formula	symmetry	system	theory	remark	average volume per atom [A^3/atom]	expt.
ZrN (zirconium nitride)	P63/mmc	-	PBEsol	-	12.3	ZrN (Fm-3m): volume 11.99 Å³/atom (diffraction)
delta-AuSn	-	under biaxial strain of +2% in the (10-10) plane	PET-OMat-S (machine-learned potential)	-	24.2	unstrained AuSn (P63/mmc): volume 22.35 Å³/atom (diffraction)
epsilon-TiH2	I4/mmm	-	PET-OMat-S (machine-learned potential)	-	7.2	volume 7.25 Å³/atom (diffraction)
TlAuNP	R3m	pressure: 3 GPa	PET-OMat-S (machine-learned potential)	doubtful: it relaxed to a cell whose proportions differ from the given one's by over 8%	19.8	-
Ba4Bi2PN	Amm2	-	PBEsol	-	34.4	-
hexagonal diamond Si	P63/mmc	-	PET-OMAD-S (machine-learned potential)	-	20.0	Si (Fd-3m): volume 20.02 Å³/atom (298 K, diffraction)
BAlP2	R3m	-	PBEsol	-	15.8	-
SnSiGe2O8	C2/m	C2/m chemical order, 67% hetero-pairs	r2SCAN	-	9.6	-
Sr4AgCuO8	C2/m	under biaxial strain of -4.5% in the (001) plane	MACE-MPA-0 (machine-learned potential)	-	13.6	-
ordered Cd0.5Hg0.5Se	P-4m2	under biaxial strain of +0.5% in the (001) plane	PET-OMAD-S (machine-learned potential)	-	28.5	-
ZrS2 (zirconium disulfide)	P42/nmc	-	PET-MAD-S 1.6 (machine-learned potential)	-	21.1	-
YbH2 (ytterbium dihydride)	Pnma	-	PBEsol	-	10.7	volume 11.78 Å³/atom (diffraction)
ordered PbS0.8Se0.2	I4/mmm	pressure: 3 GPa	MACE-MPA-0 (machine-learned potential)	-	26.4	-
Li4Rh3CoO8	P-1	-	PBE+U	-	9.6	-
MgGeO2	Pm	-	rev-vdW-DF2	-	14.6	-
PbSb2O6-type SrSb2O6	P-31m	-	PBE	-	15.1	volume 14.35 Å³/atom (294 K, diffraction)